1. Ca1 F5 Pd1 [C2/c]: r2SCAN electron density of states mass 3.5 m_e, effective density of conduction states at 300 K 1.7e+20 per cm³, distance to the next conduction band of its spin 0.25 eV, hole mass 1.4 m_e, hole density of states mass 5.1 m_e, effective density of valence states at 300 K 2.8e+20 per cm³
2. Al1 Au8 In2 [Immm]: r2SCAN mean Bader charge (Au) -0.49 e, mean Bader charge (In) 0.92 e, mean Bader charge (Al) 2.07 e
3. Cr5Ta3N4 [P4mm]: r2SCAN + spin-orbit coupling magnetic anisotropy constant 2.39 MJ/m³, magnetic anisotropy energy 0.39 meV per magnetic atom, spin magnetisation 0.14 T
4. B1 Be2 H1 O4 [Pbca]: r2SCAN shifted to the HSE06 gap refractive index at 589 nm (along a) 1.61, refractive index at 589 nm (along b) 1.55, refractive index at 589 nm (along c) 1.58; vs experiment: refractive index 1.59 (hambergite, at 589 nm, mean refractive index), refractive index 1.5873 (hambergite, orthorhombic, at 589 nm, biaxial crystal)
5. Na2NiF5 [C2/c]: r2SCAN+U hole mass (at 3° from c) 7.9 m_e
6. C4H14Br4N2Sn [P21/c]: r2SCAN+rVV10 volume 12 Å³ per atom; vs experiment: volume 13.13 Å³/atom (298 K, diffraction)
7. Co1 Pt1 V2 [P4/mmm]: r2SCAN log moment slope with log volume 3.30, hydrostatic bulk modulus 228 GPa
8. Al1 La2 Rh2 [Immm]: r2SCAN reflectance (450 nm) 50 %, reflectance (550 nm) 47 %, reflectance (633 nm) 48 %, reflectance (650 nm) 49 %
9. Ge2ON2 [Cc]: r2SCAN distance to the next valence band 0.07 eV
10. Mg1 Se5 Y4 [I4/m]: r2SCAN formation energy -1.9 eV per atom
11. cubic CsSnBr3 [Pm-3m]: r2SCAN+rVV10 shear modulus 10.8 GPa, Young's modulus 28.0 GPa, Poisson ratio 0.30, density 4.24 g/cm³, hydrostatic bulk modulus 23.7 GPa, universal anisotropy index 2.8
12. Co2 Fe1 O6 Pa1 [R3]: r2SCAN+U volume 12 Å³ per atom
13. Ag1 N1 Sr2 Zn1 [P2₁/m]: r2SCAN electrons per atom (filled shells, Ag 4d) 9.9, band centre from the Fermi level (filled shells, Ag 4d) -5.05 eV, electrons per atom (filled shells, Zn 3d) 10, band centre from the Fermi level (filled shells, Zn 3d) -7.42 eV, electrons per atom (filled shells, N 2p) 4.8, band centre from the Fermi level (filled shells, N 2p) -2.37 eV
14. Ti3Ni7As4 [C2/m]: r2SCAN colour CIELAB (L*) 78, colour CIELAB (a*) 0.00, colour CIELAB (b*) 2, colour CIELAB (C*) 2
15. Ta1 V6 W5 [Immm]: r2SCAN unscreened plasma energy of free electrons 6.73 eV, least unscreened plasma energy over polarisations 6.33 eV, lowest plasmon 16.35 eV, sunlight absorbed by an opaque piece 36 %, daylight through a 10 nm film 18 %, width of hyperbolic range 0.00 eV
16. Co3Pd5 [Cmmm]: r2SCAN formation energy 0.0 eV per atom
17. Ga1 Pd1 Sr1 [Pnma]: r2SCAN states at the Fermi level 0.59 per eV per atom
18. As2 La4 S1 Sn1 [P2/m]: r2SCAN+rVV10 states at the Fermi level per eV per atom of its element (S 3p) 0.012
19. C₂₀H₂₈MnNa₂O₂₆ [C2/m]: r2SCAN+U+rVV10 elastic constant (C46) 4.1 GPa
20. P1 Si1 Ti4 [P4/mcc]: r2SCAN colour CIELAB (L*) 78, colour CIELAB (a*) 1, colour CIELAB (b*) 3, colour CIELAB (C*) 3
21. N3 Ta32 [P2/m]: r2SCAN nearest neighbours (Ta–N) 2.05 Å, nearest neighbours (Ta–Ta) 2.77 Å
22. CaMg3Si4O12 [C2]: r2SCAN shifted to the HSE06 gap refractive index at 589 nm (at 32° from a) 1.64, refractive index at 589 nm (along b) 1.65, refractive index at 589 nm (at 49° from c) 1.66
23. NaAsTeO6 [P-31c]: r2SCAN quadrupole coupling size (As) 11.5 MHz, highest NQR line (As) 5.73 MHz, field gradient Vzz (Te) 4.93 ×10²¹ V/m², field gradient's asymmetry (Te) 0.00, field gradient Vzz (O) -11.8 ×10²¹ V/m², field gradient's asymmetry (O) 0.97
24. Al3 Ga2 Zn3 [Immm]: r2SCAN (remark: metallic, and in good metals electrons carry most of the heat) bulk over shear modulus 4.46, longitudinal sound speed 4.39 km/s, transverse sound speed 1.83 km/s, mean sound speed 2.07 km/s, Debye temperature 245 K, minimum lattice thermal conductivity 0.71 W/(m K)
25. aluminum molybdate [Pbcn]: r2SCAN shifted to the HSE06 gap refractive index at long wavelengths 1.88, electronic permittivity 3.55, refractive index at 589 nm 1.93, birefringence at long wavelengths 0.007, birefringence at 589 nm 0.008, Abbe number 28
26. Cr3 Ga2 V3 [Pmm2]: r2SCAN electrons per atom (filled shells, V 3d) 4.0, band centre from the Fermi level (filled shells, V 3d) -1.59 eV, electrons per atom (filled shells, Cr 3d) 5.1, band centre from the Fermi level (filled shells, Cr 3d) -2.13 eV, electrons per atom (filled shells, Ga 4s) 1.2, band centre from the Fermi level (filled shells, Ga 4s) -7.43 eV
27. CoAuSe4 [P2/m]: r2SCAN interband onset 0.77 eV, sunlight absorbed by an opaque piece 52 %, daylight through a 10 nm film 24 %, width of hyperbolic range 0.00 eV, mean interband ε2 from 800 to 2500 nm 9.7
28. niobium titanium phosphate [R3c]: r2SCAN gap slope with pressure 23.8 meV/GPa, calculated gap slope with log volume -1.81 eV, hydrostatic bulk modulus 75.8 GPa
29. Cd1 F6 Mo1 Tl1 [P-31c]: r2SCAN+U site moments (Mo) 1.77 μB
30. La2MgS4 [Pnma]: r2SCAN+rVV10 electrons per atom (filled shells, La 5d) 1.7, electrons per atom (filled shells, La 4f) 0.2, band centre from the valence band top (filled shells, La 4f) -0.71 eV, electrons per atom (filled shells, S 3p) 4.9, band centre from the valence band top (filled shells, S 3p) -1.16 eV
31. Au4 Cu3 Ni1 [Pmmm]: r2SCAN resistivity times mean free path along worst axis 9.65 ×10⁻¹⁶ Ω m²
32. Ba2 Cu1 Zn7 [P-4m2]: r2SCAN plasma frequency 4.41 eV, rms Fermi velocity 5.45 ×10⁵ m/s, resistivity times mean free path 15.1 ×10⁻¹⁶ Ω m², lowest plasma frequency 3.80 eV, highest plasma frequency 4.69 eV, resistivity times mean free path along best axis 13.2 ×10⁻¹⁶ Ω m²